First-principles data

FeMnPt4Ni4 (P4mm) | DFT-r2SCAN (remark: not the ground state) | mean atomic volume 13.1 Å³/atom
HF3 (P2_1/m) | DFT (LDA) (remark: doubtful: it relaxed to a cell whose proportions differ from the given one's by over 8%) | mean atomic volume 9.2 Å³/atom
Mg3CrO6 (R3) | OFR2 | mean atomic volume 9.9 Å³/atom
TiRh5Ni2 (I4/mmm) | PET-OMat-S (machine-learned potential) | mean atomic volume 13.4 Å³/atom
InGa5B2P8 (R3m), -1.6% [0001] uniaxial strain | DFT-r2SCAN | mean atomic volume 18.6 Å³/atom
Sc3SnP2 (P6_3/mmc) | DFT-HSE06 | mean atomic volume 20.7 Å³/atom
Cd4SnTe5 (R-3m) | DFT-PBEsol | mean atomic volume 27.7 Å³/atom
SnGe4Si7 (P3m1), (0001)-plane biaxial strain: +3% | GFN1-xTB (tight binding) | mean atomic volume 24.4 Å³/atom
Ba2Pt4GeSb3 (P-4m2), (110)-plane biaxial strain: +0.8% | DFT-r2SCAN | mean atomic volume 23.6 Å³/atom
Mg3HgTeSe3 (R3m) | DFT-r2SCAN | mean atomic volume 28.7 Å³/atom
tungsten mononitride (P6_3mc), starting from the wurtzite structure | MACE-MPA-0 (machine-learned potential) | mean atomic volume 12.0 Å³/atom; vs experiment: WN (P-6m2): volume 10.23 Å³/atom (diffraction)
Ge6SSeTe4 (P-3m1) | DFT-r2SCAN | mean atomic volume 24.6 Å³/atom